DFT results

According to r2SCAN, GaPO2Se2 (space group P1) has an energy of formation of -1.23 eV per atom.
At the PBEsol level, FeCr$_{2}$S$_{4}$ (iron chromium sulfide) (space group C2/m, monoclinic) (at a pressure of 12 GPa) shows a volume of 12.0 Å³ per atom. In the lab, FeCr2S4 (Fd-3m) at ambient pressure shows a volume of 17.85 Å³/atom (diffraction).
According to HSE06, BaPdZn$_{2}$ intermetallic (space group R3m, rhombohedral) has a density of states within about 0.2 eV of the Fermi level of 0.497 states/eV per atom and a mean Fermi velocity of 6.348 10⁵ m/s.
At the HSE06 level, ordered Cd$_{2}$Ta$_{0.5}$Nb$_{0.5}$N$_{3}$ (space group C2, monoclinic) shows a volume of 14.7 Å³ per atom.
At the r2SCAN level, KBaAgVSe$_{4}$ (space group I$\bar{4}$, tetragonal) shows a density of 4.637 g/cm³, a mean distance to the nearest neighbour of 2.624 Å, a lattice constant a of 7.627 Å, a lattice constant c of 8.016 Å and a mean distance from the K site to its 4 nearest neighbours of 3.138 Å.
At the HSE06 level, Cs2RbTlCl4 (space group I4/mmm) (+1% uniaxial strain along [001]) (remark: without LO-TO splitting) shows a top optical phonon of 125 cm⁻¹.
According to r2SCAN, K2GeBr4 (space group C2/m) (+0.5% biaxial strain in the (001) plane) (remark: without LO-TO splitting) has a top optical phonon of 147 cm⁻¹.
According to MACE-MPA-0 (machine-learned potential), TaV$_{2}$C$_{2}$ (tantalum vanadium carbide) (space group R$\bar{3}$m, rhombohedral) has a volume of 11.0 Å³ per atom.